Calculated properties

Q: What does rigid-ion Morse (force field) give for a (100)-oriented surface of scrutinyite-type stannic oxide (4.8 Å thick)?
A: The γ_surf is 2.62 J/m².

Task: estimate the DFT-LDA result for a 2D sheet of NbWSe3S (Cm, no. 8) (2L).
Answer: workfunction 5.80 eV

Task: estimate the GGA-PBEsol result for a neutral vanadium monovacancy in AlVN2H (P-6m2, no. 187) (+2% biaxial strain in the (0001) plane of the ordered structure, 35-atom supercell, referenced to the pure elements).
Answer: defect formation energy 6.18 eV

Q: What does GGA-PBE give for NbTiAl10 (P312, no. 149)?
A: The D(E) averaged from about 0.4 eV below to about 0.4 eV above EF is 0.603 states/eV per atom.

Q: What does DFT-LDA give for the (11-20) surface of Ge3C (P3m1) (5.4 Å film)?
A: The D(E) averaged from about 0.2 eV below to about 0.2 eV above EF is 0.178 states/eV per atom.

Task: estimate the MACE-MPA-0 (machine-learned potential) result for a neutral Pt monovacancy in L12 Pd3Pt (Pt-rich limit, 32-atom supercell).
Answer: defect formation energy 1.35 eV

Task: estimate the GGA-PBE result for P on the Se site in Mg4SSeTe2 (Pm, no. 6) (1 of 4 replaced).
Answer: substitution energy 2.58 eV

Q: What does GGA-PBE give for InGa2Al3P6 (P1, no. 1)?
A: The average electron effective mass is 0.35 mₑ.

Q: What does PBE+D3(BJ) give for the (110) surface of zinc-blende ZnS (F-43m) (5.7 Å film)?
A: The calculated bandgap is 2.45 eV.
When ZnS (sphalerite, F-43m) is measured, the band gap is 3.8 eV (p-type).

Task: estimate the GGA-PBE result for zincblende indium(III) antimonide (F-43m, no. 216).
Answer: atomic volume 36.5 Å3/atom
In experiments on it, the volume is 34.12 Å³/atom (diffraction).

Q: What does r2SCAN+SOC give for a neutral As-on-Al antisite (4-fold site) in Al3N2As (Imm2, no. 44) (30-atom supercell, elemental reference states) (remark: doubtful: it includes the strain energy of another functional's geometry)?
A: The defect formation energy is 2.85 eV.

Task: estimate the rigid-ion Morse (force field) result for a (001)-oriented surface of magnesium metagermanate (C2/m, no. 12) (5.9 Å thick).
Answer: γ_surf 1.18 J/m²

Task: estimate the PBEsol+D3 result for a 2D sheet of In2GaSe2S (Cm, no. 8) (2L) (remark: doubtful).
Answer: ionization potential (IP) 5.63 eV

Task: estimate the GGA-PBEsol result for a (110)-oriented surface of Ru2ZnSi (P4/mmm, no. 123) (8.2 Å thick).
Answer: mean NN distance 2.490 angstrom, slab thickness d between the centres of the outermost atoms 6.350 angstrom and shortest interatomic distance d_min 2.440 angstrom

Q: What does PET-OMAD-S (machine-learned potential) give for a 2D sheet of tantalum diselenide (P63/mmc, no. 194) (number of layers: 1) (remark: doubtful: it includes the strain energy of another functional's geometry)?
A: The E_form is -0.82 eV per atom.

Task: estimate the r²SCAN result for N on the O site (next to 2 Al and 2 Hf) in Al4HfTiO10 (Amm2, no. 38) (N doping level: 10%).
Answer: net spin magnetic moment per cell 0.984 μB

Q: What does MACE-MPA-0+D3(BJ) (machine-learned potential) give for a neutral Zr-on-Hf antisite in HZO (Pmmn, no. 59) (48-atom supercell, elemental reference states)?
A: The defect formation energy is 0.62 eV.

Task: estimate the revTPSS result for the (0001) surface of SiSn (R-3m) (20.6 Å film, hydrogen-capped).
Answer: electron affinity (EA) 4.03 eV

Q: What does GGA-PBEsol give for the (11-20) surface of Al2AsSb (P3m1) (10.4 Å film)?
A: The γ_surf is 0.58 J/m².

Task: estimate the SCAN result for a 2D sheet of 1T-tantalum(IV) sulfide (4L).
Answer: D(E) averaged from about 0.2 eV below to about 0.2 eV above EF 0.513 states/eV per atom

Q: What does PBEsol+D3 give for As on the S site in Zn2SSe (P3m1, no. 156) (biaxial ε∥ = +1% on (0001), doping level 1/9) (remark: doubtful)?
A: The net spin magnetic moment per cell is 0.228 μB and the largest atomic spin magnetic moment is 0.071 μB.

Task: estimate the MACE-MPA-0 (machine-learned potential) result for γ-tellurium dioxide.
Answer: atomic volume 17.0 Å3/atom
In the lab, it shows a volume of 15.23 Å³/atom (diffraction).

Task: estimate the vdW-DF-cx result for a 2D sheet of 2H graphite (carbon) (3L) (remark: doubtful).
Answer: workfunction 4.58 eV
In experiments on C (P63/mmc), the work function is 4.8 eV (film, 7 layers, Kelvin probe force microscopy in ultra-high vacuum).

Q: What does GGA-PBEsol give for a (0001)-oriented surface of MnCo2 (P-3m1, no. 164) (11.9 Å thick) (remark: doubtful)?
A: The workfunction is 4.99 eV.

Task: estimate the GGA-PBEsol result for a (001)-oriented surface of tin carbide (Pnnm, no. 58) (3.5 Å thick).
Answer: ionization potential (IP) 4.24 eV

Q: What does GGA-PBEsol give for a (001)-oriented surface of η-AuSn4 (Ccce, no. 68) (12.9 Å thick)?
A: The workfunction is 4.23 eV.

Q: What does GGA-PBE give for a (100)-oriented surface of YInN2 (P4/nmm, no. 129) (8.6 Å thick)?
A: The mean NN distance is 2.286 angstrom, the slab thickness d between the centres of the outermost atoms is 6.687 angstrom and the shortest interatomic distance d_min is 2.252 angstrom.

Task: estimate the GGA-PBEsol result for a (001)-oriented surface of monoclinic trinickel tetraselenide (5.3 Å thick).
Answer: D(E) averaged from about 0.2 eV below to about 0.2 eV above EF 0.827 states/eV per atom

Q: What does HSE06@PBE give for a (010)-oriented surface of InGaAlAs3 (Cm, no. 8) (6.2 Å thick)?
A: The calculated Eg (direct) is 1.526 eV.

Task: estimate the r²SCAN result for a neutral As vacancy (site 4 of 6) in InGa5As6 (P1) (24-atom cell, from the pure elements).
Answer: defect formation energy 3.53 eV

Task: estimate the GGA-PBEsol result for Sn on the P site (site 4 of 7) in Ga3Al4P7 (R3m, no. 160) (Sn doping level: 3.57%) (remark: doubtful: the moment doesn't fit the electron count, so bands are partly filled on this k-mesh).
Answer: net spin magnetic moment per cell 0.556 μB and largest atomic spin magnetic moment 0.068 μB

Task: estimate the PET-OMat-S (machine-learned potential) result for a neutral In-on-P antisite in In2PAs (P-4m2, no. 115) (32-atom supercell, elemental reference states).
Answer: defect formation energy 2.04 eV